Calculated properties

## NiCuIn3 in P3m1, Zn substituting for In (next to 3 Cu, 6 In and 2 Ni), 1 in 18
PBEsol results
substitution energy: -0.11 eV

## Mo₃WS₂Te₆ in Cm, monoclinic, neutral Te vacancy (site 5 of 6), 24-atom cell, from the pure elements
PET-OMat-S (machine-learned potential) results
remark: doubtful: it includes the strain energy of another functional's geometry
formation energy: 2.57 eV

## wolframite-type ScTaO4 in P2/c
GW (G₀W₀@r²SCAN) results
onset of strong absorption (10 per μm): 6.287 eV
reflectance at 589 nm: 12.47 %
refractive index at 589 nm: 2.092
extinction coefficient at 589 nm: 0.000
refractive index at 193 nm: 3.220
extinction coefficient at 193 nm: 0.296

## In2CoNiSb2 in R3m, (11-20) surface, 8.7 Å film
MACE-MPA-0 (machine-learned potential) results
surface energy: 0.61 J/m2

## Zn₃Hg₄Te₇ in Cm, monoclinic, neutral Te vacancy (site 2 of 7), 42-atom cell, from the pure elements
vdW-DF-C09 results
remark: doubtful: it includes the strain energy of another functional's geometry
formation energy: 2.49 eV

## Pd₃RhTe₆ in R3, rhombohedral, In dopant on a Pd site (site 2 of 3), 1 in 12
r²SCAN results
remark: doubtful: it includes the strain energy of another functional's geometry
substitution energy: 0.07 eV

## AlCu₂Ba in P6₃/mmc, hexagonal
r²SCAN+SOC results
density of states within about 0.2 eV of the Fermi level: 0.510 states/eV per atom

## Ga₂Ir₂La in P4/nmm, tetragonal
PET-OMAD-S (machine-learned potential) results
bulk modulus: 137 GPa

## Zn₄Pd₃Mg₂ in C2/m, monoclinic, (0 1 0) surface plane, 3.9 Å film
MS-PBEl results
remark: doubtful: it includes the strain energy of another functional's geometry
surface energy: 1.09 J/m2

## Mg14ZnGa in P-6m2, neutral H interstitial, 48-atom cell
HSE06 results
density of states within about 0.4 eV of the Fermi level: 0.315 states/eV per atom

## NiZr₃Hf₃Sb₂ in P31m, trigonal, neutral Sb vacancy, 27-atom cell, from the pure elements
r²SCAN results
formation energy: 4.59 eV

## Ta₂SrO₆ in C2/m, monoclinic
HSE06 results
calculated band gap: 5.83 eV
experiment: Ta2SrO6 (Pnma): band gap 4.4 eV (powder, diffuse-reflection absorption spectroscopy)